Calculated properties

Co4PtNi3 [C2/m]; EAM (force field); V/N 11.4 A^3/atom
K$_2$CdPb [Cmcm]; DFT-HSE06; theoretical band-gap energy 0.22 eV
Au$_7$Ge [Fm$\bar{3}$m]; PET-OMAD-S (machine-learned potential); VRH shear modulus G 6.91 GPa; aggregate Young's modulus Y (VRH) 20.42 GPa; C$_{11}$ 151.9 GPa; C$_{12}$ 145.8 GPa; C$_{44}$ 11.93 GPa; Poisson's ratio (Voigt–Reuss–Hill average) 0.477
Ru$_4$Zn$_3$Sn [I4/mmm]; SevenNet-0 (machine-learned potential); ΔH$_f$ -0.04 eV atom⁻¹
Sc$_2$O$_3$ [Pbca]; DFT-r2SCAN; V/N 11.5 A^3/atom; vs lab value: Sc2O3 (Ia-3): volume = 11.96 Å³/atom (diffraction)
Ni$_2$BC [P2$_1$/m]; DFT-r2SCAN; theoretical density 7.238 g cm⁻³; average nearest-neighbor distance 1.807 Å
CeCu₂Sn₂ [I4/mmm]; DFT-r2SCAN; V/N 21.3 A^3/atom
MnIr$_2$Ge [Fm$\bar{3}$m]; DFT-PBEsol; theoretical band-gap energy 0.00 eV
AgCuHgGeTe$_4$ [I$\bar{4}$], +1.6% axial strain in the [110] direction; DFT-PBEsol; strain energy 1.063 meV/atom; uniaxial normal stress (compression negative) 0.738 GPa
Hf$_2$ZrTiO$_8$ [C2/m]; G0W0+BSE; E$_b$ (lowest direct exciton) 0.597 eV; index of refraction at 589 nm (excitons included) 2.175
Hf5Al2N3 [R-3m], +0.5% uniaxial strain along [11-20]; PET-MAD-S 1.6 (machine-learned potential); V/N 14.8 A^3/atom
Ti5Si [R32]; DFT-r2SCAN; V/N 16.2 A^3/atom
Pb$_4$Zn$_2$Se$_3$Te$_3$ [C2/m]; SevenNet-0 (machine-learned potential) (remark: without LO-TO splitting); top zone-centre optical mode 140 cm⁻¹
Ba$_2$SrWSe$_6$ [C2/m]; DFT (LDA) (remark: doubtful: it includes the strain energy of another functional's geometry); ΔH$_f$ -1.18 eV atom⁻¹
Ca2Pt2Zn [Immm]; DFT-PBEsol (remark: without LO-TO splitting); top zone-centre optical mode 222 cm⁻¹
BaBiSe$_2$F [P4/nmm]; DFT-HSE06; theoretical band-gap energy 1.10 eV